DFT results

Task: estimate the r2SCAN+rVV10 result for Cr<sub>2</sub>CF<sub>2</sub> (P6<sub>3</sub>mc).
Answer: formation energy -1.6 eV/atom

Task: estimate the r2SCAN+U result for Cs<sub>2</sub>CuFeF<sub>6</sub> (cesium copper iron fluoride) (Fm-3m).
Answer: magnetic moment 0.0 μB/atom

Task: estimate the DFT-r2SCAN result for Cs<sub>2</sub>Cu<sub>3</sub>ZrF<sub>12</sub> (cesium copper zirconium fluoride) (R-3m).
Answer: formation energy -2.8 eV/atom

Q: What does DFT-r2SCAN give for Li<sub>2</sub>ZnSnSe<sub>4</sub> (lithium zinc tin selenide) (Pc)?
A: The volume is 25 Å³/atom.
As measured, Li2ZnSnSe4 (Pc) has a volume of 24.45 Å³/atom (296 K, diffraction).